Li₂MnCO₇P [P1̄]
functional: r2SCAN+U
average volume per atom: 11 Å3/atom

Hf₄O [Cmce]
functional: r2SCAN
average volume per atom: 18 Å3/atom

RhNi₂P [I4̄]
functional: r2SCAN
average volume per atom: 12 Å3/atom

B1 BaS
functional: r2SCAN
average volume per atom: 33 Å3/atom
experiment: volume = 32.58 Å³/atom (diffraction)

HgTlSbTe₃ [Cmc2₁]
functional: r2SCAN+rVV10
average volume per atom: 32 Å3/atom

α-MnO₂
functional: r2SCAN+U
average volume per atom: 11 Å3/atom
experiment: volume = 11.43 Å³/atom (diffraction)

NbNa₂H₆ [I4/mmm]
functional: r2SCAN
average volume per atom: 11 Å3/atom

InCuGeSe₄ [I4̄]
functional: r2SCAN+rVV10
average volume per atom: 25 Å3/atom